Computed values

According to r²SCAN+rVV10, the (201) surface plane of In5Te3 [Cmcm, orthorhombic] has a specific surface energy of 0.32 J/m2.
According to r2SCAN, Nb3As [P42/n, tetragonal] has a volume per atom of 17.4 Å³ per atom. Measurements on Nb3As (P42/n) find a volume of 17.22 Å³/atom (diffraction).
At the r2SCAN level, the (130) surface plane of Ca3ZnO [Imma, orthorhombic] shows a specific surface energy of 0.76 J/m2.
At the a fit to the RPA's screening (on r²SCAN's bands) level, zircon ScVO4 shows a range-separation parameter of the model dielectric function of 1.42 Å⁻¹.
At the r²SCAN+rVV10 level, the (11-20) surface plane of CdAlAsSe [R3m, rhombohedral] shows a specific surface energy of 0.66 J/m2.
According to HSE06, GeSb2Se4 [R3m, rhombohedral] has a calculated band-gap energy of 0.32 eV.
According to linear response in r²SCAN, Pd2CuBe [P4/mmm, tetragonal] has an EPC constant λ of 0.15.
At the AMSET without the carriers' screening of phonons (r²SCAN's bands fitted to HSE06's, with spin-orbit coupling) level, As2Se3 [Pnma] shows a thermoelectric power from AMSET for 10¹⁹ electrons/cm³ at 600 K of -366 μV K⁻¹ and a 1/τ_POP (electrons, pure crystal, 600 K) of 149.1 per ps.
At the r2SCAN level, Na8SnO6 [P63cm] shows a lattice thermal conductivity along the most conductive direction at 300 K (BTE, r2SCAN) of 3.16 W m⁻¹ K⁻¹.
According to r²SCAN+rVV10, LaY3S6 [P21/m, monoclinic] has a shear modulus of 36 GPa and a Young modulus of 94 GPa.
At the HSE06+D3 level, ZnGa2GeN4 [Pmn21, orthorhombic] shows a formation energy per atom of -0.50 eV atom⁻¹.
At the Boltzmann equation in the hybrid HSE06 level, CrVO4-type VPO4 [Cmcm, orthorhombic] (temperature: 300) shows a mean relative phonon linewidth at 300 K (BTE, HSE06) of 0.91 % and a HSE06 BTE fraction of phonon thermal conductivity arising from intermode tunneling at 300 K of 1.13 %.
According to r²SCAN+rVV10, CuHgSeI [Pna21, orthorhombic] has a shear modulus of 12 GPa and a Young modulus of 32 GPa.
According to DD-r²SCANH with spin-orbit coupling, RbLiHgTe2 [I-4m2] has a calculated band-gap energy of 1.50 eV.
At the r2SCAN level, Sr3As4O12 [Im-3m, cubic] shows a shear modulus of 109 GPa and a Young modulus of 270 GPa.
According to DD-r²SCANH with spin-orbit coupling, SrSi2O5 [Cmce, orthorhombic] has a calculated band-gap energy of 8.15 eV.
At the r2SCAN level, CaCo2P2 [I4/mmm, tetragonal] (remark: the magnetic order is undecided) shows a magnetization M of 0.28 μ_B/atom.
According to G0W0 from r²SCAN (with r²SCAN's spin-orbit coupling added), TiTaSbO6 [P-1, triclinic] has a calculated G0W0+SOC direct band gap of 4.26 eV and a calculated difference between the direct and fundamental band gaps (G0W0+SOC) of 0.04 eV.
At the r²SCAN+rVV10 level, the (110) surface of Al8SiO14 [Pmc21] shows a specific surface energy of 2.09 J/m2.
According to Boltzmann equation in PET-MAD, on a structure that the potential relaxed and DFT didn't, ordered Hg0.5Zn0.5S [P3m1, trigonal] (temperature: 300, grain: 20) has a fractional contribution of the wave-like channel to κ_ph at T = 300 K from the BTE using a machine-learning potential (MLP) of 6.00 %, a relative contribution of four-phonon processes to the scattering of heat-carrying modes at 300 K, from the Boltzmann transport equation with a machine-learned potential of 24.0 %, a MFP below which phonons contribute 50% of κ_lat at 300 K (ML potential, BTE) of 8.6 nm, a lattice thermal conductivity along the a axis at 300 K from the Boltzmann transport equation with a machine learning interatomic potential of 1.91 W m⁻¹ K⁻¹, a b-axis lattice thermal conductivity at 300 K (machine-learned interatomic potential, phonon BTE) of 1.91 W m⁻¹ K⁻¹ and a c-axis κ_lat at 300 K from Boltzmann transport with a machine-learned force field of 1.17 W m⁻¹ K⁻¹.
According to r2SCAN, Ta5W3 [P4/mmm, tetragonal] has a magnetization M of 0.00 μ_B/atom.
According to a fit to the RPA's screening (on r²SCAN's bands), Sr3As4 [Fdd2] has a range-separation parameter of the model dielectric function of 1.17 Å⁻¹.
According to r2SCAN, the (011) surface of Tm2Mo3Si4 [P21/c] has a WF of 3.61 eV.
At the r2SCAN level, Fe6Ga [R-3m] shows a compression modulus of 171 GPa.
According to r2SCAN, spinel Cu2GeO4 [I41/amd, tetragonal] has a calculated band-gap energy of 1.59 eV.
According to derived from HSE06 and from r²SCAN's bands fitted to HSE06's (with spin-orbit coupling), Sc2SeS2 [Fddd] (temperature: 300, bands: hse06, carriers: holes, doping: 19) has a calculated E_gap with SO coupling of 1.55 eV.
At the r²SCAN+rVV10 level, SrMg2P2 [P-3m1, trigonal] shows a formation energy per atom of -1.16 eV atom⁻¹.
At the r2SCAN level, TiAl4C4 [P-3m1, trigonal] shows a shear modulus of 127 GPa and a Young modulus of 312 GPa.
At the r²SCANh level, ZnInAsTe [R3m] shows a formation energy per atom of -0.51 eV atom⁻¹.
According to BSE on r²SCAN, Cs2PbO2 [P-1] has an O K-edge linear dichroism of 4.09 Mb and an energy of the first O K-edge peak below the conduction band minimum (BSE) of 0.4 eV.
At the HSE06 level, trirutile Bi2MgO6 shows a calculated E_g^dir of 1.21 eV and a density of 7.91 g/cc. When it is measured, the optical gap is 1.8 eV (diffuse reflectance).
At the r2SCAN level, Sc4GeSe3 [Pm-3m, cubic] shows a width of the hyperbolic energy window of 0.00 eV, a C*_ab of 3, a CIELAB L* of 65.9, an a* (CIE 1976 L*a*b*) of 0.00, a b* value of 3 and a plasma energy (minimum over polarisation directions) of 4.22 eV.